[PET-MAD-S 1.6 (machine-learned potential)] VTaC₂ (112̄0) (R3̄m), 7.7 Å slab: surface energy = 3.56 J/m²
[PBE] AgFeGa4Se8 (C2), neutral Se vacancy (site 2 of 4), 28-atom cell (remark: doubtful): density of states within about 0.4 eV of the Fermi level = 0.175 states/eV per atom
[PBEsol] KNa₂Cl₃ (Immm): volume = 24.9 Å³ per atom
[PBEsol] SrGaAl, slab model of the (112̄0) surface, thickness of about 11 Å, with substitution of the outermost Al by Cd: density of states within about 0.2 eV of the Fermi level = 0.736 states/eV per atom
[PBEsol] Sc₂Sb₂SeTe₅ (010) (Cm), 4.0 Å slab: surface energy = 0.35 J/m²
[EAM (force field)] TiW4 (R-3m): lowest optical phonon at the zone centre (negative if imaginary) = 136.6 cm⁻¹
[r2SCAN] InAl₅N₆ (Cm), V(Al)⁰ (site 4 of 5), 36 atoms/cell (remark: doubtful): largest spin moment on one atom = 0.490 μB
[PBE] Pd₆GeSi₂ (P3), V(Si)⁰ (site 1 of 2), 27 atoms/cell: mean outward shift of the defect site's first shell of neighbours = 0.063 Å, largest shift of a host atom = 0.271 Å
[PBEsol] HfNi2Si2 (I4/mmm), (100) surface, 5.6 Å film: density of states within about 0.2 eV of the Fermi level = 0.749 states/eV per atom
[SCAN] HfTiN₂ (100) (P4/nmm), 6.3 Å slab (remark: doubtful: it includes the strain energy of another functional's geometry): surface energy = 2.89 J/m²
[LAK] In₂AlP₃ (P3m1), Hf(In) (site 1 of 2), sublattice concentration 1/8 (remark: doubtful: the moment doesn't fit the electron count, so bands are partly filled on this k-mesh): net spin moment of the cell = 0.899 μB, largest spin moment on one atom = 0.383 μB
[r2SCAN] MnZn (Pm3̄m), V(Mn)⁰, 32 atoms/cell: density of states within about 0.4 eV of the Fermi level = 0.560 states/eV per atom, spin polarisation near the Fermi level = -39.12 %, net spin moment of the cell = 51.22 μB, largest spin moment on one atom = 3.561 μB
[PBE] NaLiSbNbO₆ (R3), Mo(Sb), sublattice concentration 1/4: calculated widest gap near the Fermi level = 2.148 eV, calculated gap between filled and empty levels = 0.000 eV
[PBE] Cu₃HfSb₂ (P4mm): volume = 18.5 Å³ per atom
[PBE] Hf₃ZrS₈ (P3̄m1), Ta(Hf) (site 1 of 2), sublattice concentration 1/9 (remark: doubtful: the moment doesn't fit the electron count, so bands are partly filled on this k-mesh): net spin moment of the cell = 0.592 μB, largest spin moment on one atom = 0.365 μB
[PBEsol] Mn₂As (100) (P4/nmm), 3.6 Å slab: net magnetic moment = 2.12 μB per atom
[HSE06@PBE] Mg₃Zn₂O₅ (C2/m): calculated widest gap near the Fermi level = 4.433 eV, calculated gap between filled and empty levels = 4.433 eV
[r2SCAN] Mn₃Ir, slab model of the (0001) surface, thickness of about 8 Å, with substitution of the outermost Mn by Al: work function = 4.67 eV
[PBE] monoclinic AlGaO₃ (100), 11.8 Å slab: electron affinity = 3.85 eV
[PBEsol] KGaF4 (I-4m2): volume = 15.9 Å³ per atom [experiment: KGaF4 (Pnma): volume 14.56 Å³/atom (diffraction)]
[MACE-MPA-0+D3(BJ) (machine-learned potential)] In₂PSb (P4̄m2), In(Sb)⁰, relative to the pure elements, supercell of 32 atoms: formation energy = 0.97 eV
[SCC-DFTB+LJ (tight binding)] graphite (C) (P63/mmc), neutral C vacancy (site 2 of 2), 36-atom cell (remark: doubtful: the moment doesn't fit the electron count, so bands are partly filled on this k-mesh): net spin moment of the cell = 1.63 μB, largest spin moment on one atom = 0.389 μB
[r2SCAN] TiSi₃O₈ (P2/m): calculated widest gap near the Fermi level = 1.622 eV, calculated gap between filled and empty levels = 1.622 eV
[r2SCAN] SrCu₂As₂ (100) (I4/mmm), 4.1 Å slab: mean distance to the nearest neighbour = 2.517 Å, distance between the film's outermost nuclei = 2.295 Å, shortest distance between two atoms = 2.395 Å